1. LaRhGeO in P4/nmm: r2SCAN calculated band gap 0.00 eV
2. scandium cobalt boride (ScCo2B2) in I4/mmm: r2SCAN ΔE for the lowest-energy site swap of two unlike atoms 3.03 eV
3. lead zinc oxide (PbZnO3) in R-3: r2SCAN+rVV10 average volume per atom 12.1 Å^3/atom
4. Pt6ZnIn in P4/mmm: r2SCAN bulk modulus 227 GPa
5. Zr2Nb2C3 in C2/m, (101) surface: r2SCAN electron work function 3.64 eV
6. diamond-cubic Ge in Fd-3m: r2SCANh calculated direct band gap 0.89 eV, ρ 5.33 g/cc, formation energy ΔEcp relative to the most competing phases -2 meV atom⁻¹ [lab value: density 5.32 g/cm³ (diamond, 298 K)]
7. Bi3SbTe6 in P21/m: r2SCAN average volume per atom 37.1 Å^3/atom
8. lutetium aluminum technetium oxide (Lu17Al6TcO36) in P1, (1-10)-oriented surface: r2SCAN (remark: may be polar) surface energy per unit area 1.62 J/m2
9. sulvanite Cu3VS4 in P-43m: HSE06 calculated band gap 2.03 eV [lab value: optical gap 1.3 eV (at an unstated temperature, by infrared absorption)]
10. SrGe2 in Pnma: r2SCAN formation energy per atom -0.56 eV per atom
11. iron cobalt germanide (Fe6CoGe) in R-3m, (0001)-oriented surface: the study of adsorption in BEEF-vdW (on RPBE's structures) BEEF-vdW ensemble uncertainty in the O adsorption energy 0.23 eV
12. calcium rhodium oxide (CaRh2O4) in Pnma: HSE06 calculated direct band gap 2.77 eV
13. CdInPS in R3m: HSE06+D3 average volume per atom 24.6 Å^3/atom
14. indium vanadium oxide (InV3O9) in C2/c: r2SCAN+rVV10 average volume per atom 16.3 Å^3/atom
15. Ruddlesden-Popper K3Zn2F7: HSE06 calculated band gap 6.63 eV
16. Ti2TcOs in Fm-3m: r2SCAN+rVV10 elastic shear modulus 108 GPa, Young's modulus (Y) 283 GPa